compound; symmetry; system; lab value; method; remark; result
In-Bi compound In4Bi; P-3m1, no. 164; +0.8% [1-100] uniaxial strain; -; GGA-PBEsol; -; volume 27.0 Å³/atom
La-Zn-Ga compound La3Zn2Ga; P4/mmm, no. 123; (100) plane strained biaxially by -0.75%; -; BLYP; -; "density of states within about 0.2 eV of the Fermi level 1.158 states/eV per atom; energy relative to the unstrained cell 0.755 meV/atom; mean in-plane stress, positive in tension -0.481 GPa"
As1 S3 Zn1; C2/m, no. 12; (001) plane strained biaxially by +0.5%; -; PET-MAD-S 1.6+D3(BJ) (machine-learned potential); -; lowest optical phonon at the zone centre (negative if imaginary) 52.34 cm⁻¹
Li1 O4 Sb1 Zn1; I-4, no. 82; -; -; r2SCAN+rVV10; doubtful: it includes the strain energy of another functional's geometry; energy of formation -1.65 eV/atom
V-Ir-Rh compound VIrRh; P6_3/mmc, no. 194; -; -; GGA-PBEsol; -; "elastic constant C33 545.6 GPa; elastic constant C44 105.5 GPa; Poisson's ratio (Hill average) 0.308; longitudinal speed of sound in a polycrystal 5.799 km/s; transverse speed of sound in a polycrystal 3.055 km/s; elastic Debye temperature 427.3 K"
LaScNi2Sn2; P-3m1; at 3 GPa; -; PET-OMAD-S (machine-learned potential); -; volume 19.7 Å³/atom
Bi1 O1 Se1; I4/mmm, no. 139; -; -; DFT-LDA; doubtful: it includes the strain energy of another functional's geometry; energy of formation -0.92 eV/atom
BaMoO4 (barium molybdenum oxide); I4_1/amd, no. 141; -; BaMoO4 (I41/a): formation enthalpy -370 kcal/mol (298 K); GGA-PBEsol; -; energy of formation -2.61 eV/atom
Al1 B3 N4; Cm, no. 8; +0.8% [100] uniaxial strain; -; r2SCAN+rVV10; -; calculated band gap 3.13 eV
C1 Ge13; I-4m2, no. 119; -; -; HSE06 hybrid DFT; doubtful: it includes the strain energy of another functional's geometry; energy of formation 0.21 eV/atom
V-Ag compound V2Ag3; I4/mmm, no. 139; -; -; r2SCAN meta-GGA; -; density of states within about 0.2 eV of the Fermi level 1.106 states/eV per atom
WTa5C6 (tungsten tantalum carbide); C222, no. 21; -; -; PET-OMat-S (machine-learned potential); without LO-TO splitting; top optical phonon 690 cm-1
Al1 As1 Ga1 In1 P2; Cm, no. 8; -; -; vdW-DF3-opt1; doubtful: it includes the strain energy of another functional's geometry; energy of formation -0.37 eV/atom
Hf-Au-Ag compound HfAuAg2; I4/mmm, no. 139; -; -; PET-OMat-S (machine-learned potential); -; "elastic constant C44 61.06 GPa; Poisson's ratio (Hill average) 0.382; longitudinal speed of sound in a polycrystal 3.565 km/s; transverse speed of sound in a polycrystal 1.558 km/s; elastic Debye temperature 198.8 K"
C5 Hf1 Si4; P3m1, no. 156; -; -; GFN1-xTB (tight binding); doubtful: the cell is unstable against strain in DFT; "elastic constant C44 8.41 GPa; Poisson's ratio (Hill average) 0.373"
BaSe2 (barium selenide); I4/mcm, no. 140; -; BaSe2 (C2/c): volume 33.10 Å³/atom (diffraction); r2SCAN meta-GGA; -; volume 31.7 Å³/atom
S1 Se5 W2 Zr1; Cm, no. 8; -; -; HSE06 hybrid DFT; doubtful; density of states within about 0.2 eV of the Fermi level 0.148 states/eV per atom
Bi2Se3; C2/m; -; Bi2Se3 (phase not stated): band gap 0.3 eV (approximate value); rVV10; doubtful: the gap is so narrow that the bands may be crossed or inverted; calculated band gap 0.12 eV
Al2 As1 B2 P1 Sb2; C2, no. 5; -; -; r2SCAN meta-GGA; -; hole mass (harmonic mean over directions) 0.236 m_e
NaCd2GaSe4 (sodium cadmium gallium selenide); I-4, no. 82; -; -; r2SCAN meta-GGA; -; energy of formation -0.85 eV/atom
MoVN2 (molybdenum vanadium nitride); P-6, no. 174; -; -; LDA (VWN); -; density of states within about 0.4 eV of the Fermi level 0.453 states/eV per atom
Na3Hg2In3Te8 (sodium mercury indium telluride); P-4, no. 81; -; -; evGW0@r2SCAN; -; calculated band gap 1.47 eV
PdWP2; P63/mmc; -; -; r2SCAN meta-GGA; -; "density 9.672 g/cm³; mean distance to the nearest neighbour 2.464 Å; lattice constant a 3.414 Å; lattice constant c 11.98 Å; mean distance from the Pd site to its 6 nearest neighbours 2.499 Å"
Pt-Pd-Zn compound Pt2Pd2Zn; C2/m, no. 12; -; -; HSE06 hybrid DFT; -; volume 14.8 Å³/atom